DFT results

monoclinic CrS [C2/c, no. 15]; r2SCAN+rVV10; average volume per atom: 16.3 Å3/atom [experiment: CrS (P63/mmc): volume = 14.81 Å³/atom (diffraction)]
monoclinic KPb2Cl5 [P2_1/c, no. 14]; PBEsol, harmonic, on the crystal relaxed again in that (remark: it relaxed far from the starting structure; without LO-TO splitting); highest optical phonon frequency at Γ: 213 cm^-1
C15 GdRh2; PBEsol; spin contribution to the Gd magnetic moment: 6.97 Bohr magnetons
cubic Laves phase ScNi2; rVV10; lattice parameter a: 6.934 Å [experiment: a = 6.926 Å (diffraction)]
monticellite (CaMgSiO4); optB86b-vdW; lattice parameter a: 11.086 Å; lattice constant b: 6.379 Å; unit cell dimension c: 4.840 Å [experiment: a = 11.105, b = 6.381, c = 4.821 Å (diffraction, on the paper's own axes)]
monoclinic B4C [Cm, no. 8]; r2SCAN, at 300 K with vibrations; average volume per atom: 7.3 Å3/atom
CdGeP2 chalcopyrite; r2SCAN (remark: of the electrons alone, at long wavelengths); refractive index n: 3.29; optical anisotropy Δn: 0.0247 [experiment: refractive index = 3.15 (chalcopyrite, at 10600 nm), size of the birefringence = 0.0551 (at 850 nm, optically positive, prism)]
orthorhombic CaGeO3 perovskite; AM05; average volume per atom: 10.4 Å3/atom [experiment: volume = 10.32 Å³/atom (diffraction)]